DFT results

tetragonal V$_3$Ta$_5$ intermetallic [P4/mmm] by DFT-PBEsol → softest optical mode frequency at q = 0 (negative if unstable) 36.73 cm^-1, basal-plane resistivity due to electron-phonon scattering at room temperature 21.72 μΩ-cm, ρ$_c$ (phonon-limited, 300 K) 32.76 μΩ-cm, electron-phonon coupling parameter 1.126, average distance an electron travels between collisions at room temperature 2.058 nm
bismuthinite (Bi$_2$S$_3$), under biaxial strain of +1.5% in the (100) plane, other dimensions fixed by GW (G0W0@r2SCAN) → calculated smallest direct gap 1.964 eV; vs measured: Bi2S3 (Pnma): smallest direct gap 1.7 eV (electrodeposited film)
trigonal Zr$_3$Pt$_2$ intermetallic [P$\bar{3}$m1] by DFT-r2SCAN → formation energy -0.78 eV atom⁻¹
monoclinic BiSbSiO$_5$ [Cm] by DFT-PBEsol → volume 13.6 Å³/atom
rhombohedral In$_2$NAs [R3m] by DFT-PBEsol → D(E) averaged from about 0.2 eV below to about 0.2 eV above E$_F$ 0.181 states/eV per atom, avg. Fermi velocity v$_F$ 4.128 10⁵ m/s, ħω_p (directional average) 2.147 eV, free-carrier plasma energy in the ab plane 2.379 eV, free-carrier plasma energy in the c direction 1.585 eV, product of resistivity and electron mean free path, averaged over directions 49.71 10⁻¹⁶ Ω m²
tetragonal gold gallium telluride AuGaTe$_2$ [I$\bar{4}$2d], in the AuAlTe$_2$ lattice by rev-vdW-DF2 → softest optical mode frequency at q = 0 (negative if unstable) -30.39 cm^-1
rhombohedral AlGa$_3$P$_2$As$_2$ [R3m] by DFT-r2SCAN → cell parameter a 3.934 Å, lattice parameter c 38.55 Å, ρ 4.319 g/cc, ⟨d$_{NN}$⟩ 2.392 Å
triclinic SnIn$_5$Sb$_3$Te [P1], -3.6% axial strain in the [010] direction by GAM → softest optical mode frequency at q = 0 (negative if unstable) 43.53 cm^-1
monoclinic lanthanum silver oxide La$_2$Ag$_2$O$_5$ [C2/m], under an applied pressure of 4 GPa by DFT-PBEsol (remark: without LO-TO splitting) → highest-frequency Γ mode without LO–TO splitting 571 cm^-1
LaCu4In [F-43m] by r2SCAN+D3(BJ) → volume 16.2 Å³/atom
tetragonal GaAlAs$_2$O$_8$ [I$\bar{4}$m2] by DFT-r2SCAN (remark: doubtful: the cell and its end members may not have kept one structure) → E$_{mix}$ (ref. GaAsO$_4$ and AlAsO$_4$, both I41/amd) 2.363 meV atom⁻¹
cubic lead oxide PbO [P2$_1$3] by DFT-PBEsol → calculated band-gap energy 2.10 eV; vs measured: PbO (tetragonal alpha-PbO, P4/nmm): band gap 1.9 eV (optical measurement)